formula; symmetry; lab value; method; calculated smallest direct gap [eV]
Li3TaO4; C2/m; Li3TaO4 (alloy, Fm-3m): smallest direct gap 4.95 eV (diffuse reflectance); HSE06; 5.21
hexagonal GaO₃Y; P6₃cm; -; HSE06; 4.76